Computed values

| compound | symmetry | case | theory | remark | top optical phonon [cm⁻¹] | experimental value |
|---|---|---|---|---|---|---|
| cubic Au1 F6 P1 | F-43m | - | SevenNet-0 (machine-learned potential) | without LO-TO splitting | 757 | - |
| cubic Ni1 O1 | Fm-3m | -0.8% biaxial strain in the (001) plane | rigid-ion Morse (force field) | not the ground state; without LO-TO splitting | 385 | Ni1 O1 (Fm-3m): highest zone-centre phonon = 399 cm⁻¹ (at room temperature, by infrared reflectivity, on a single crystal) |
| monoclinic Cu1 Hg1 In1 Te3 | Cm | - | LDA | without LO-TO splitting | 194 | - |
| trigonal Se1 Sn3 Te2 | P-3m1 | +1% uniaxial strain along [0001] | vdW-DF3-opt2 | without LO-TO splitting | 141 | - |
| Ta7Mo | I4/mmm | - | PET-OMat-S (machine-learned potential) | without LO-TO splitting | 180 | - |
| In2Ga2NSb3 | R-3m | - | PBEsol | without LO-TO splitting | 164 | - |
| Au2Ag2Ga | Cmcm | - | SevenNet-l3i5 (machine-learned potential) | without LO-TO splitting | 180 | - |
| cubic Y1 Zn1 | Pm-3m | on the lattice of MgY | PET-OMat-S (machine-learned potential) | without LO-TO splitting | 90 | - |
| monoclinic C4 Ge1 Si4 Sn1 | Cm | - | PET-MAD-S 1.6 (machine-learned potential) | without LO-TO splitting | 792 | - |
| orthorhombic Au2 Cd1 S4 Sn1 | Pmn21 | - | PET-OMat-S (machine-learned potential) | without LO-TO splitting | 335 | - |
| rhombohedral C3 Ti1 V3 | R3m | - | PET-MAD-S 1.6 (machine-learned potential) | without LO-TO splitting | 693 | - |
| monoclinic C6HI2N3O6 | C2 | - | SevenNet-l3i5+D3(BJ) (machine-learned potential) | without LO-TO splitting | 3150 | - |
| triclinic C26H17F2NO4 | P-1 | at 2 GPa | HSE06+D3(BJ) | doubtful: the cell isn't fully relaxed; without LO-TO splitting | 3289 | - |
| rhombohedral As4 B1 In4 N1 | R3m | - | PET-OMat-S (machine-learned potential) | without LO-TO splitting | 585 | - |
| tetragonal O10 Pb3 Sr4 | I4/mmm | - | SevenNet-0 (machine-learned potential) | without LO-TO splitting | 576 | - |
| hexagonal Au1 In3 La3 Pt2 | P-62m | - | HSE06 | without LO-TO splitting | 149 | - |
| double perovskite Pb2FeMoO6 | - | - | MACE-MPA-0 (machine-learned potential) | without LO-TO splitting | 711 | - |
| tetragonal Ge1 Te1 Tl2 | I-42d | - | PET-OMat-S (machine-learned potential) | without LO-TO splitting | 191 | - |
| orthorhombic As1 Au2 Cs4 P1 | Amm2 | - | PBEsol | without LO-TO splitting | 296 | - |
| tetragonal Br4 Cs2 H2 S1 | I4/mmm | - | PET-MAD-S 1.6 (machine-learned potential) | without LO-TO splitting | 1550 | - |
| tetragonal Ba2 Co1 K1 N1 | P4/mmm | - | PBEsol | without LO-TO splitting | 635 | - |
| monoclinic C3H6N2S | P21/c | - | r2SCAN+D3(BJ) | doubtful: the cells may differ in a second way, such as a distortion that only some of them made, so their differences needn't come from the stated change; without LO-TO splitting | 3551 | - |
| tetragonal Ag1 Al1 Ca2 Te4 | I-42m | - | MACE-MPA-0 (machine-learned potential) | without LO-TO splitting | 260 | - |
| TlHgNO3Cl2 | P63/mmc | - | SevenNet-l3i5 (machine-learned potential) | without LO-TO splitting | 1281 | - |